{"formula": "AgC2N5", "sg": "P2_1/c", "xc": "HSE06", "theoretical smallest valence-to-conduction band separation at the same k-point [eV]": 4.41, "theoretical Eg^SOC [eV]": 4.36}
{"formula": "Na2Tl3I3Br2", "sg": "I4/mmm", "xc": "HSE06", "theoretical smallest valence-to-conduction band separation at the same k-point [eV]": 2.92, "theoretical Eg^SOC [eV]": 2.56, "theoretical Eg^dir (with SOC) [eV]": 2.56}
{"formula": "C30H32Cl2Cu2N6O2S2", "sg": "C2/m", "xc": "HSE06", "theoretical smallest valence-to-conduction band separation at the same k-point [eV]": 2.60, "theoretical Eg^SOC [eV]": 2.52}
{"formula": "layered perovskite KLaTiO4", "xc": "HSE06", "theoretical smallest valence-to-conduction band separation at the same k-point [eV]": 4.25, "theoretical Eg^SOC [eV]": 4.12, "experiment": "band gap = 4.09 eV (powder)"}
{"formula": "KLiSnF6", "sg": "P-31c", "xc": "r²SCAN", "theoretical smallest valence-to-conduction band separation at the same k-point [eV]": 6.65, "theoretical Eg^SOC [eV]": 6.62}
{"formula": "Yb2Te4SO14", "sg": "P-1", "xc": "HSE06", "theoretical smallest valence-to-conduction band separation at the same k-point [eV]": 3.81}
{"formula": "CaTiIrO6", "sg": "P-31c", "xc": "HSE06", "theoretical smallest valence-to-conduction band separation at the same k-point [eV]": 2.04}
{"formula": "KIn2TiCl6", "sg": "P-1", "xc": "HSE06", "theoretical smallest valence-to-conduction band separation at the same k-point [eV]": 2.61}
{"formula": "Mg2SiSe4", "sg": "Pnma", "xc": "HSE06", "theoretical smallest valence-to-conduction band separation at the same k-point [eV]": 3.07, "theoretical Eg^SOC [eV]": 3.07}
{"formula": "AgNiRuF6", "sg": "P-31c", "xc": "r2SCAN+U", "theoretical smallest valence-to-conduction band separation at the same k-point [eV]": 0.80}
{"formula": "BiMg2AlO6", "sg": "R3", "xc": "HSE06", "theoretical smallest valence-to-conduction band separation at the same k-point [eV]": 3.15, "theoretical Eg^SOC [eV]": 3.08, "theoretical Eg^dir (with SOC) [eV]": 3.17}
{"formula": "ordered Hf0.5Zr0.5CoSb", "sg": "Pm", "xc": "HSE06", "theoretical smallest valence-to-conduction band separation at the same k-point [eV]": 1.51, "theoretical Eg^SOC [eV]": 1.51, "theoretical Eg^dir (with SOC) [eV]": 1.51}
{"formula": "Ag3UBr2F6", "sg": "C2/m", "xc": "HSE06", "theoretical smallest valence-to-conduction band separation at the same k-point [eV]": 2.94}
{"formula": "AgBi2O4", "sg": "P4/ncc", "xc": "HSE06", "theoretical smallest valence-to-conduction band separation at the same k-point [eV]": 1.89, "theoretical Eg^SOC [eV]": 1.76}
{"formula": "Y6CmO12", "sg": "R-3", "xc": "HSE06", "theoretical smallest valence-to-conduction band separation at the same k-point [eV]": 1.88, "theoretical Eg^SOC [eV]": 1.90}
{"formula": "AsHS2", "sg": "Pna21", "xc": "HSE06", "theoretical smallest valence-to-conduction band separation at the same k-point [eV]": 3.55, "theoretical Eg^SOC [eV]": 3.37}
{"formula": "InGeWO6", "sg": "P4_2nm", "xc": "HSE06", "theoretical smallest valence-to-conduction band separation at the same k-point [eV]": 2.29}
{"formula": "Cu4OF6", "sg": "P1", "xc": "r²SCAN", "theoretical smallest valence-to-conduction band separation at the same k-point [eV]": 1.27}
{"formula": "PbAu2F8", "sg": "I422", "xc": "r²SCAN", "theoretical smallest valence-to-conduction band separation at the same k-point [eV]": 2.61, "theoretical Eg^SOC [eV]": 2.26}
{"formula": "KRu(PO4)2", "sg": "P-1", "xc": "HSE06", "theoretical smallest valence-to-conduction band separation at the same k-point [eV]": 2.17}
{"formula": "ordered Na0.5Li1.5USe3", "sg": "C2/m", "xc": "HSE06", "theoretical smallest valence-to-conduction band separation at the same k-point [eV]": 1.86}
{"formula": "Sr2UO4", "sg": "Pbam", "xc": "HSE06", "theoretical smallest valence-to-conduction band separation at the same k-point [eV]": 2.28}
{"formula": "SrLaNiRuO6", "sg": "Pc", "xc": "r2SCAN+U", "theoretical smallest valence-to-conduction band separation at the same k-point [eV]": 1.45}
{"formula": "Cu2PS5", "sg": "P1", "xc": "HSE06", "theoretical smallest valence-to-conduction band separation at the same k-point [eV]": 1.12}